Crystal; Symmetry; Case; expt.; Method; Remark; Result
P-phase copper(I) tetrathiomolybdate; -; Cu_i; -; r²SCAN+rVV10 with HSE06 band edges; -; "transition level above valence band (+1/0) 0.64 eV; transition level below conduction band (+1/0) 1.19 eV"
SrPdSn3; I4mm; dilute solid solution of magnesium; -; r2SCAN meta-GGA; it replaces Sn; "heat of solution at saturation 0.36 eV; change of volume -4.3 Å³ per solute atom"
BaMgO2; Cmcm; Ba vacancy; -; r²SCAN with HSE06 band edges; further charges may be stable; "unpaired electrons (charge 0) 0.00; unpaired electrons (charge -1) 1; unpaired electrons (charge -2) 0.00"
ZrRh3B; Pm-3m; (100) slab, a half layer of ZrRh termination above Rh2B; -; r2SCAN meta-GGA; -; "outer atoms move out from slab middle (Zr) -0.41 Å; outer atoms move out from slab middle (Rh) 0.13 Å"
praseodymium orthoborate; Pnma; H_i; -; r²SCAN with HSE06 band edges; 4f levels left out; "transition level above valence band (+1/-1) 3.92 eV; transition level below conduction band (+1/-1) 2.42 eV"
La3Au4Ge4; Immm; (121) slab, Au termination above Ge; -; r2SCAN meta-GGA; -; surface energy 0.86 J/m2
1T-NiTe2; P-3m1; (0001) surface, ending in Te over Ni; work function = 4.5 eV (single crystal, (0001) face, 300 K, low-energy cutoff in two-photon photoemission); r²SCAN+rVV10; -; work function 4.72 eV
calcium pyrovanadate; C2/m; (001) slab, a half layer of Ca termination above 2 O, from the bulk band edges; -; HSE06 hybrid DFT; -; electron affinity 3.93 eV